Simulation summary

PBEsol run on hexagonal Ca5MgSe6 (space group P-62m, hexagonal) finished: cell volume per atom = 29.9 Å³ per atom
PBEsol run on monoclinic InGa4AlSb6 (space group Cm, monoclinic) finished: cell volume per atom = 29.5 Å³ per atom
r²SCAN+D3(BJ) run on monoclinic Sb2Se2S (space group C2/m, monoclinic) finished: cell volume per atom = 26.0 Å³ per atom
PET-OMat-S (machine-learned potential) run on perovskite neodymium scandate finished: cell volume per atom = 13.2 Å³ per atom; vs lab value: volume = 12.91 Å³/atom (diffraction)